Within HSE06, CdPb2S3 (Immm, #71) (+4.5% biaxial strain parallel to (001), zero out-of-plane strain) is found to have a lowest optical phonon at the zone centre (negative if imaginary) of -97.40 cm⁻¹.
RuZn2 (P4/mmm) was studied in r2SCAN, where its lowest optical phonon at the zone centre (negative if imaginary) equals 76.38 cm⁻¹, its resistivity from phonons at 300 K (in the basal plane) equals 16.47 μΩ cm, its resistivity from phonons at 300 K (along c) equals 17.58 μΩ cm, its electron-phonon coupling constant λ equals 0.442 and its electrons' mean free path at 300 K equals 8.175 nm.
Within PBEsol, CuHg2AlTeS3 (P1) is found to have a lowest optical phonon at the zone centre (negative if imaginary) of 30.28 cm⁻¹.
In experiments on unstrained CoO2Pd (R-3m), the resistivity is 1070 μΩ cm (single crystal, along c, 300 K). In experiments on unstrained CoO2Pd (R-3m), the resistivity is 3.65 μΩ cm (in the basal plane, 300 K, four top contacts). CoO2Pd delafossite (+1.5% uniaxial deformation along [0001], cell otherwise fixed) was studied in PBEsol, where its lowest optical phonon at the zone centre (negative if imaginary) equals 158.2 cm⁻¹, its resistivity from phonons at 300 K (in the basal plane) equals 3.276 μΩ cm, its resistivity from phonons at 300 K (along c) equals 263.5 μΩ cm, its electron-phonon coupling constant λ equals 0.053 and its electrons' mean free path at 300 K equals 44.10 nm.